First-principles data

Hf₃TiS₈, ultrathin sheet, +1% equibiaxial in-plane strain | PBEsol | calculated electronic band gap 0.6 eV
Ga₄TeSe₂S (P3m1, no. 156) | GW (G0W0 from PBE) | calculated electronic band gap 1.4 eV
Sn₂GeSiO₆ (R3, no. 146) | LDA | calculated electronic band gap 2.0 eV
MgGa2GeN4 (Pmm2), -1% biaxial strain in the (001) plane | HSE06@PBE | calculated electronic band gap 2.3 eV
Hf₃Sn₃N₈ (R-3m, no. 166), (11-20) plane strained biaxially by +1% | PBEsol | calculated electronic band gap 0.0 eV
HfSnS₄, ultrathin sheet | HSE06 | calculated electronic band gap 1.2 eV
PdAu7 (Cmmm) | PBEsol | calculated electronic band gap 0.0 eV
Ba₃HfO₅ (I4/mcm, no. 140) | PBEsol0 | calculated electronic band gap 4.8 eV
Co₂RhNiP₂ (P-62m, no. 189) | PBEsol | calculated electronic band gap 0.0 eV
Ag2MgHgAs2S6 (P1), -1.5% uniaxial strain along [100] | HSE06+D3(BJ) | calculated electronic band gap 2.4 eV
InGa₂Al₃As₆ (Pm, no. 6) | PBEsol | calculated electronic band gap 0.9 eV
Ga₅Al₃N₈ (Cm, no. 8), (001) plane strained biaxially by -1.2% | PBE | calculated electronic band gap 2.6 eV
Al₂PAs (Pmn2₁, no. 31) | GW (G0W0 from PBE) | calculated electronic band gap 2.0 eV
CaMgH₄ (P2₁/m, no. 11) | PBE | calculated electronic band gap 2.4 eV
NbW₃S₇Se (Pm, no. 6), uniaxial strain ε = +1% along [100] | PBE+D3(BJ) | calculated electronic band gap 0.0 eV
MgZnO₂ (Cm, no. 8), uniaxial strain ε = +2.4% along [010] | PBEsol | calculated electronic band gap 1.8 eV [measured: Mg0.5Zn0.5O (alloy): band gap = 4.5 eV (film)]
MgTe₃ (P-42₁m, no. 113) | r2SCAN | calculated electronic band gap 1.2 eV
VWO₅ (Pmn2₁, no. 31), (001) plane strained biaxially by +1.2% | r2SCAN | calculated electronic band gap 0.4 eV
SnGeSi2O8 (P2/m), +3% uniaxial strain along [010] | HSE06@PBE | calculated electronic band gap 3.8 eV
HfZrO₄ (P4/mmm, no. 123) | PBE0@PBE | calculated electronic band gap 6.0 eV
In3Ga2AlN6 (Cm), +2.4% shear strain between [001] and [010] | PBE | calculated electronic band gap 0.5 eV
SnGe4 (I-4m2) | SCAN | calculated electronic band gap 0.0 eV
rock-salt PbTe | GW (G0W0 from PBEsol) | calculated electronic band gap 1.0 eV [measured: band gap = 0.19 eV (rock salt, 4 K, earlier experiment)]
CdGe₂Br₆ (P-3m1, no. 164) | LDA | calculated electronic band gap 2.0 eV